DFT results

At the PET-OMAD-S (machine-learned potential) level, hexagonal antiperovskite BiBa3N shows a formation energy of -0.85 eV per atom.
According to PW91, a sheet of TiSSe (R3m) (2 layers) (remark: doubtful: the smearing may have much effect on the result) has an E_vac − E_CBM of 5.90 eV.
According to LDA, H_i^0 in rock-salt sodium fluoride (Fm-3m) (32-atom cell) has a calculated max. energy gap near E_F of 2.763 eV and a calculated energy gap between occupied and unoccupied states of 1.753 eV. Experimentally, undoped NaF (Fm-3m) has a band gap of 11.5 eV.
At the PBE level, Se_N (site 2 of 3) in rhombohedral LaY4N5 (R-3m) (1 in 15) shows a calculated max. energy gap near E_F of 0.272 eV and a calculated energy gap between occupied and unoccupied states of 0.000 eV.
According to PBEsol+D3(BJ), a nanosheet of Ga8Se5Te2S has a hole effective mass m_h* harmonically averaged over directions of 2.325 m0.
At the PET-OMAD-S+D3(BJ) (machine-learned potential) level, rhombohedral arsenic triselenide (R-3m) shows a formation energy of -0.13 eV per atom. Experiment gives As2Se3 (phase not stated) a formation enthalpy of -102.6 kJ/mol.
According to LDA, a (100)-oriented surface of orthorhombic BaZrGe2 (Pmn21) (3.9 Å film) has a specific surface energy of 0.94 J m-2.
At the PBE level, a nanosheet of Mg2Sb2Se5S shows a max. Γ phonon freq. (computed cell) of 337.5 cm-1.
According to PBE, Nb3AlCN3 (Pmm2) has an electronic density of states near the Fermi level (within about 0.4 eV) of 0.345 states/eV per atom.
At the PBE level, a neutral N vacancy (next to 2 Ge and 1 Si) in Ge3Si3N8 (P-6) (28-atom cell, from the pure elements) shows a defect formation enthalpy ΔH_f of 2.86 eV.
At the PBEsol level, the (001) surface of alpha-PbF2 (Pnma) (11.5 Å film) shows a specific surface energy of 0.20 J m-2.
At the r²SCAN+rVV10+SOC level, a nanosheet of monoclinic SnGeF4 (P21) (1 layer) (remark: doubtful: it includes the strain energy of another functional's geometry) shows a formation energy of -2.25 eV per atom.
At the PBEsol level, a (010)-oriented surface of orthorhombic TiW3 (Cmmm) (6.7 Å film) shows an electronic density of states near the Fermi level (within about 0.2 eV) of 1.127 states/eV per atom.
According to PBE, V_O^0 in rhombohedral TiFeO3 (R3c) (40-atom cell) has an average nearest-neighbor outward relaxation at the defect site of 0.007 Å and a largest atomic shift in the host crystal of 0.253 Å.
According to PBE0@PBE, tetragonal lithium chloride (I4/mmm) has a calculated band gap E_g of 8.36 eV. In experiments on LiCl (phase not stated), the band gap is 9.4 eV (minimum gap).
According to r2SCAN, cubic Ge3As4 (P-43m) has a compression modulus of 56 GPa.